First-principles data

* ordered In<sub>0.8</sub>Ga<sub>0.2</sub>As in Imm2: LAK (remark: doubtful: it includes the strain energy of another functional's geometry) formation energy from the elements -0.44 eV/atom
* TiIr<sub>5</sub> in Cmmm: DFT (r2SCAN) minimum optical phonon frequency ω<sub>min</sub> at the Γ point (imaginary modes negative) 107.7 cm⁻¹
* MoSi in P2<sub>1</sub>3, at the lattice parameters of VSi: TPSS DOS within ~0.2 eV of E<sub>F</sub> 0.607 states/eV per atom
* MgVO<sub>2</sub> in C2/m, +2% [100] uniaxial strain: LC-ωPBE calculated VBM–CBM gap 8.49 eV
* Zr2NbCo2 in Immm, +1.2% biaxial strain in the (001) plane: DFT (r2SCAN) calculated VBM–CBM gap 0.00 eV
* TiRuNiAl in F-43m: DFT (LDA) DOS within ~0.2 eV of E<sub>F</sub> 0.720 states/eV per atom, average electron speed at the Fermi level 3.348 10⁵ m/s
* PtS in P4<sub>2</sub>/m, (001) plane strained biaxially by +0.75%: hybrid DFT (HSE06) ε<sub>zz</sub> (z normal to the (001) plane) -0.614 %
* Fe<sub>4</sub>HfSi<sub>3</sub> in P4/mmm: hybrid DFT (HSE06) (remark: doubtful) calculated VBM–CBM gap 0.64 eV
* KGaSnS<sub>4</sub> in I-4: rev-vdW-DF2 C33 24.53 GPa, C44 10.09 GPa, Poisson's ratio (Hill) 0.268, isotropic aggregate V<sub>P</sub> 3.380 km/s, shear sound speed (polycrystalline) 1.902 km/s, θ<sub>D</sub> from elastic constants 207.1 K
* Cu<sub>2</sub>ZnSnS<sub>4</sub> in I-42m: DFT (r2SCAN) (remark: without LO-TO splitting) highest optical phonon frequency at Γ 349 cm⁻¹ [experimental value: Cu2ZnSnS4 (I-4): highest zone-centre phonon 352 cm⁻¹ (single crystal, polarised Raman scattering)]
* barium lanthanum ruthenium oxide Ba₂LaRuO₆ in P-1, at 16 GPa: hybrid DFT (HSE06) (remark: not the ground state) theoretical density 7.205 g cm⁻³, mean distance to the closest neighbouring atom 2.093 Å, shortest O–neighbor distance in the first coordination shell 1.903 Å, volume change -9.319 %
* HgCuSe<sub>2</sub> in P3m1: DFT (LDA) calculated VBM–CBM gap 0.00 eV
* Na2YAgIBr5 in P1: MACE-MPA-0 (machine-learned potential) Hill shear modulus 4.47 GPa, Hill-averaged Young's modulus 11.83 GPa, maximum zone-centre phonon frequency ω<sub>max</sub> of the modelled cell 189.2 cm⁻¹, Poisson's ratio (Hill) 0.324, isotropic aggregate V<sub>P</sub> 2.165 km/s, shear sound speed (polycrystalline) 1.106 km/s
* ordered In<sub>0.375</sub>Ga<sub>0.625</sub>P<sub>0.25</sub>As<sub>0.75</sub> in R3m, at 3 gigapascals: DFT (LDA) volume per atom 22.9 Å3/atom
* ordered In<sub>0.75</sub>Al<sub>0.25</sub>P<sub>0.75</sub>Sb<sub>0.25</sub> in R3m: DFT-PBEsol (remark: doubtful) average lattice thermal conductivity at 300 K 15.99 W/m·K, lattice thermal conductivity perpendicular to the c axis at 300 K 14.75 W/m·K, phonon thermal conductivity along the c-axis at 300 K 18.49 W/m·K, isotopically pure lattice thermal conductivity κ<sub>pure</sub> at 300 K, averaged over x, y and z 16.12 W/m·K
* Ti<sub>2</sub>ZrZn<sub>3</sub> in P4/mmm: DFT (r2SCAN) volume per atom 16.2 Å3/atom